{"formula": "ScPt2Zn3", "sg": "P6/mmm", "case": "neutral Zn-on-Pt antisite, 36-atom cell, from the pure elements", "xc": "MACE-MPA-0 (machine-learned potential)", "defect formation enthalpy ΔHf [eV]": 0.85}
{"formula": "2H-tungsten(IV) telluride", "case": "Ge_Te center, 1 in 16", "xc": "TM", "calculated largest energy gap near the Fermi level [eV]": 0.473, "calculated E_LUMO − E_HOMO [eV]": 0.473, "measured": "WTe2 (1T' monolayer, Pmn21): band gap = 0.06 eV (monolayer, film, doped, ARPES)"}
{"formula": "S5Sc2SeZr2", "sg": "No. 6", "xc": "DFT (r2SCAN)", "formation energy from the elements [eV atom⁻¹]": -1.94}
{"formula": "beta-zinc molybdenum oxide", "case": "H_O center (2-fold site), 1 in 16", "xc": "BEEF-vdW", "total spin moment per cell [μB]": 1, "largest atomic spin magnetic moment [μB]": 0.762}
{"formula": "Co3Ni", "sg": "No. 59", "xc": "r2SCAN+rVV10", "DOS within ~0.2 eV of EF [states/eV per atom]": 0.585, "electron spin polarization in an energy window around EF [%]": -59.23, "largest atomic spin magnetic moment [μB]": 1.901}
{"formula": "CoFe14Pt", "sg": "No. 221", "xc": "N12", "DOS within ~0.4 eV of EF [states/eV per atom]": 0.802, "electron spin polarization in an energy window around EF [%]": -13.72, "largest atomic spin magnetic moment [μB]": 2.562}
{"formula": "NpPt(010) slab", "sg": "No. 63", "case": "5.1 Å film", "xc": "DFT (PBEsol)", "magnetic moment per atom [μB/atom]": 2.10}
{"formula": "CaPb2Te3", "sg": "No. 71", "xc": "hybrid DFT (HSE06)", "volume [Å^3/atom]": 34.1}